Simulation summary

We ran PBEsol on MoVB<sub>4</sub> [#47] and found that its electronic DOS in a window of about ±0.2 eV centered on the Fermi energy is 0.434 states/eV per atom. When SnRuSr<sub>2</sub>O<sub>6</sub> [#123] is calculated with PBE, the ΔH<sub>f</sub> is -1.95 eV atom⁻¹. When Zn<sub>3</sub>CdSe<sub>4</sub> [#160] is calculated with MACE-MPA-0 (machine-learned potential), the ΔH<sub>f</sub> is -0.69 eV atom⁻¹. In experiments on PdCo (alloy, Fm-3m), the ordered moment is 2 μB (for Co, neutron diffuse scattering). When PdCo [#123] is calculated with WC, the electronic DOS in a window of about ±0.4 eV centered on the Fermi energy is 1.272 states/eV per atom, the spin polarization P close to the Fermi level is -74.60 % and the maximum local spin moment is 1.937 Bohr magnetons. We ran PBE on Zn<sub>3</sub>HgS<sub>4</sub> [#156] ((0001)-plane biaxial strain: +1.5%, cell clamped out of plane) and found that its lowest zone-centre optic mode frequency (negative when imaginary) is 32.83 cm⁻¹. We ran MACE-MPA-0 (machine-learned potential) on HgCdSTe [#160] and found that its volume per atom is 31.9 Å^3/atom. We ran optB88-vdW on W<sub>3</sub>NbSe<sub>8</sub> [#44] (-3% uniaxial strain parallel to [001]) (remark: doubtful) and found that its electronic DOS in a window of about ±0.4 eV centered on the Fermi energy is 0.277 states/eV per atom. We ran PBEsol on Zr<sub>2</sub>CaPbO<sub>6</sub> [#123] and found that its volume per atom is 14.0 Å^3/atom. We ran SevenNet-0 (machine-learned potential) on sodium iridate [#12] (-1.2% uniaxial strain parallel to [010]) and found that its volume per atom is 11.7 Å^3/atom. As measured, Si (Ia-3) has a volume of 18.26 Å³/atom (diffraction). When Si [Ia-3] is calculated with r²SCAN, the volume per atom is 18.3 Å^3/atom. In the lab, InSb (F-43m) shows a volume of 33.85 Å³/atom (diffraction). We ran PBEsol+D3 on zinc-blende InSb [F-43m] and found that its volume per atom is 34.5 Å^3/atom. We ran PW91 on germanium antimonide [#194] and found that its Fermi-level density of states is 0.434 states/eV per atom and its average electron speed at the Fermi level is 8.544 10⁵ m/s. When Co<sub>6</sub>LiN<sub>4</sub> [#187] is calculated with MACE-MPA-0 (machine-learned potential) (remark: doubtful: it relaxed to a cell whose proportions differ from the given one's by over 8%), the ΔH<sub>f</sub> is 0.20 eV atom⁻¹. When CuCr2S4 [C2/m] is calculated with LDA (remark: not the ground state; doubtful: it includes the strain energy of another functional's geometry), the ΔH<sub>f</sub> is -0.62 eV atom⁻¹. When PdPt<sub>3</sub>Co<sub>4</sub> [#47] is calculated with PET-OMat-S (machine-learned potential), the volume per atom is 13.4 Å^3/atom. When ZnMgTe<sub>2</sub> [#156] (+1.2% biaxial strain parallel to (0001)) is calculated with PBE+D3, the m<sub>e</sub>* is 0.12 m_0. When FeNiCo<sub>2</sub> [#139] is calculated with EAM (force field), the lowest zone-centre optic mode frequency (negative when imaginary) is 193.3 cm⁻¹. When Zn<sub>3</sub>MgTe<sub>4</sub> [#25] is calculated with PBE (remark: doubtful), the ⟨ε<sub>∞</sub>⟩ is 8.040 and the mean long-wavelength refractive index is 2.836. When Ti9Nb [P-6m2] (at 10 GPa) is calculated with PBEsol, the electronic DOS in a window of about ±0.2 eV centered on the Fermi energy is 1.167 states/eV per atom. When Ni<sub>3</sub>Co<sub>2</sub>Si<sub>10</sub> [#71] (+2% biaxial strain parallel to (001)) is calculated with PBEsol, the volume per atom is 13.0 Å^3/atom. We ran optB88-vdW on Al<sub>4</sub>Ni<sub>3</sub>Cu [#123] (at the lattice parameters of PtNi<sub>3</sub>Al<sub>4</sub>) and found that its electronic DOS in a window of about ±0.2 eV centered on the Fermi energy is 0.327 states/eV per atom. When ordered W0.5Mo0.5PI [P-6m2] is calculated with rev-vdW-DF2, the electronic DOS in a window of about ±0.2 eV centered on the Fermi energy is 0.909 states/eV per atom. We ran r²SCAN on TaTiHf<sub>2</sub>Si<sub>4</sub> [#25] and found that its ΔH<sub>f</sub> is -0.39 eV atom⁻¹. When B11 AgZr is calculated with PBEsol, the lowest zone-centre optic mode frequency (negative when imaginary) is 128.8 cm⁻¹. When InSc<sub>4</sub>N<sub>5</sub> [#166] (uniaxial ε_[11-20] = +1.5%, ε<sub>⊥</sub> = 0) is calculated with r²SCAN, the mean nearest-neighbour (NN) spacing is 2.262 angstrom, the minimum distance from In to its nearest neighbors is 2.309 angstrom and the maximum first-shell bond length around indium is 2.328 angstrom. When La<sub>2</sub>ZnO<sub>4</sub> [#139] is calculated with MACE-MPA-0 (machine-learned potential), the ΔH<sub>f</sub> is -2.90 eV atom⁻¹. In experiments on unstrained TiO2 (anatase, I41/amd), a = 3.789, c = 9.537 Å and the density is 3877 kg/m³ (calculated from lattice parameters). We ran PBEsol on anatase titanium(IV) oxide (+1% biaxial strain parallel to (001)) and found that its lattice parameter along the a axis is 3.817 angstrom, its cell length c is 9.422 angstrom, its crystallographic density D<sub>x</sub> is 3.865 g cm⁻³, its mean nearest-neighbour (NN) spacing is 1.946 angstrom, its minimum distance from Ti to its nearest neighbors is 1.946 angstrom and its maximum first-shell bond length around titanium is 1.975 angstrom. When Fe2CoNi3B6 [Amm2] (-2.25% biaxial strain in the (010) plane, other dimensions held) is calculated with PBEsol, the mean nearest-neighbour (NN) spacing is 1.904 angstrom, the minimum distance from Co to its nearest neighbors is 2.031 angstrom and the maximum first-shell bond length around cobalt is 2.103 angstrom. We ran revPBE on AlIn<sub>4</sub>N<sub>3</sub>As<sub>2</sub> [#160] and found that its volume per atom is 20.3 Å^3/atom. We ran PET-OMat-S (machine-learned potential) on FeBi<sub>2</sub>AlO<sub>6</sub> [#146] and found that its elastic stiffness coefficient c<sub>44</sub> is 47.72 GPa, its Voigt-Reuss-Hill Poisson ratio ν<sub>VRH</sub> is 0.292, its polycrystalline longitudinal elastic wave velocity v<sub>l</sub> is 4.825 km/s, its speed of sound (shear waves, polycrystal) is 2.614 km/s and its elastic Debye temperature θ<sub>D</sub> is 377.8 K. We ran SCAN on Ag<sub>3</sub>ScC [#221] and found that its electronic DOS in a window of about ±0.2 eV centered on the Fermi energy is 0.749 states/eV per atom. When a sheet of BiAsSeTe2 is calculated with PBEsol, the calculated E<sub>g</sub> is 0.44 eV.